First-principles data

According to DFT (PBEsol), L12 AuCu3 has an a of 3.715 Å. As measured, it has a = 3.75 Å (L1_2). According to revPBE, ordered LiTa0.5Nb0.5O3 (#5) (remark: doubtful: the cell and its end members may not have kept one structure) has a formation energy referenced to the C2/m phases of LiNbO3 and LiTaO3 of 0.586 meV/atom. According to GFN1-xTB (tight binding), Ga5AlP4As2 (P3m1) has an elastic stiffness c44 of 28.07 GPa, a ν_VRH of 0.275 and an empirically estimated Vickers hardness of 5.279 GPa. According to PBEsol+D3(BJ), a neutral Ga-on-Sb antisite in zinc-blende GaSb (F-43m) (32-atom cell, Sb-rich) (remark: doubtful: it includes the strain energy of another functional's geometry) has an energy of formation of 1.11 eV. According to PBE+D3(BJ), a free-standing 2D crystal of Sn3S5Se (#8) (thickness 1 layer) (remark: doubtful) has an electron affinity of 5.12 eV. At the DFT (PBE) level, ordered Hf0.75Ti0.25O2 (#71) shows a formation energy referenced to the P42/mnm phases of TiO2 and HfO2 of 16.16 meV/atom. According to PBE0@PBE, the (110) surface of cubic Cs3AlF6 (Fm-3m) (9.8 Å film) has an IP of 8.76 eV. At the PW91 level, a (010)-oriented film of PtZnGa8 (approximately 12 Å thick, indexed in the unit cell of the ordered structure) shows a DOS within ~0.2 eV of EF of 0.394 states/eV per atom. At the SCAN level, a (001) slab of Si (hydrogen-terminated film, 9.6 Å thick) shows an IP of 5.34 eV. At the r2SCAN+SOC level, the (001) surface of Nb (Im-3m) (8.2 Å film) (remark: doubtful) shows a DOS within ~0.2 eV of EF of 0.825 states/eV per atom. According to DFT (PBEsol), a (001) slab of Ta2CrSi6 (#21) (slab thickness = 12.9 Å) (remark: doubtful) has a nearest-neighbor distance averaged over all atoms of 2.490 Å, a film thickness t from the outermost nuclear positions of 10.71 Å and a smallest interatomic separation of 2.437 Å. According to DFT (PBEsol), a (11-20) slab of RhCo (#166) (slab thickness = 7.8 Å) has a magnetic moment per atom of 1.15 μ_B/atom. At the DFT (PBE) level, a (11-20) slab of AgGaSbCl (#160) (slab thickness = 6.5 Å) shows a surface formation energy of 0.23 J m⁻². At the DFT-LDA level, PtCu4 (#166) shows an a of 2.594 Å, a c lattice constant of 30.73 Å, a mass per unit volume of 12.50 g cm⁻³, a nearest-neighbor distance averaged over all atoms of 2.490 Å and a smallest interatomic separation of 2.464 Å. According to PBE+D3(BJ), a free-standing 2D crystal of ordered Zr0.5Ti0.5NCl (#10) (2 monolayers) has a nearest-neighbor distance averaged over all atoms of 2.230 Å, a thickness t measured between outermost atomic centres of 15.26 Å and an average interlayer distance d of 9.120 Å. At the PBE0@PBE level, a (110)-oriented film of SiO2 (approximately 12 Å thick, with S on the outermost O sites) shows an IP of 8.33 eV. According to AM05, Hf3C2N (#139) has an atomic volume of 12.0 Å³/atom. According to vdW-DF-cx, a free-standing 2D crystal of orthorhombic GeS (thickness 1 layer) has an electron affinity of 3.45 eV. In experiments on GeS (Pnma), the electron affinity is 4.11 eV (photoemission ionisation energy minus band gap). According to PET-OMAD-S (machine-learned potential), Cd2HgS2Se (#156) has an E_f of -0.46 eV atom⁻¹. At the DFT-LDA level, InGaZnO4 (#160) shows a calculated band-gap energy of 1.15 eV. When InGaZnO4 (R-3m) is measured, the band gap is 3.27 eV (powder, optical gap). According to DFT (PBEsol), the (100) surface of PdPtGe2 (Pmn21) (7.3 Å film) has a nearest-neighbor distance averaged over all atoms of 2.463 Å, a film thickness t from the outermost nuclear positions of 5.552 Å and a smallest interatomic separation of 2.431 Å. At the DFT-LDA level, a neutral aluminum monovacancy (site 3 of 3) in Na7Al3O8 (#2) (36-atom supercell) shows a net spin magnetic moment per cell of 3 Bohr magnetons and a largest local spin magnetic moment μ_spin of 0.679 Bohr magnetons. According to DFT (r2SCAN), a nitrogen substitutional on oxygen (3-fold site) in ZrO2 (#29) (12.5% N substitution) (remark: doubtful) has a largest local spin magnetic moment μ_spin of 0.562 Bohr magnetons. At the DFT (PBEsol) level, BiFeO3 (#161) (remark: not the ground state) shows an E_f of -1.26 eV atom⁻¹. At the PBE0@PBE level, a free-standing 2D crystal of In3AlGa2S3Se3 (#8) (2 monolayers) shows a calculated band-gap energy of 2.73 eV. At the optB88-vdW level, SnSi3C4 (P3m1) (under -1.5% of biaxial strain in the (0001) plane (on the ordered crystal's own axes)) shows a calculated widest DOS gap near the Fermi level EF of 0.925 eV and a calculated gap between the highest occupied and lowest unoccupied levels of 0.925 eV. At the DFT (PBEsol) level, a neutral sulfur monovacancy (4-fold site) in Nb4VS8 (#194) (26-atom supercell) shows a net spin magnetic moment per cell of 3.1 Bohr magnetons and a largest local spin magnetic moment μ_spin of 1.481 Bohr magnetons. At the DFT (PBE) level, ordered W0.5Mo0.5Ge0.5Si1.5 (#38) (remark: doubtful) shows a DOS within ~0.2 eV of EF of 0.113 states/eV per atom. At the hybrid DFT (HSE06) level, a (110) slab of half-Heusler ScPdSb (#216) (slab thickness = 8.9 Å) shows a calculated minimum direct band gap of 0.450 eV. At the DFT (PBE) level, ZnSnO3 (C2/m) shows an a of 11.42 Å, a unit-cell edge length b of 3.250 Å, a c lattice constant of 8.436 Å, a mass per unit volume of 5.431 g cm⁻³, a nearest-neighbor distance averaged over all atoms of 2.003 Å and a β (conventional cell) of 114.9 deg. At the DFT (PBE) level, the (11-20) surface of CdNiO2 (P3m1) (6.5 Å film) shows a DOS within ~0.2 eV of EF of 0.354 states/eV per atom, a spin polarization ratio near the Fermi energy of -78.60 % and a largest local spin magnetic moment μ_spin of 1.548 Bohr magnetons. At the DFT (PBE) level, a neutral manganese monovacancy in B2 MnHg (32-atom supercell) shows a DOS within ~0.4 eV of EF of 0.635 states/eV per atom, a spin polarization ratio near the Fermi energy of -2.23 %, a net spin magnetic moment per cell of 4.182 Bohr magnetons and a largest local spin magnetic moment μ_spin of 3.931 Bohr magnetons.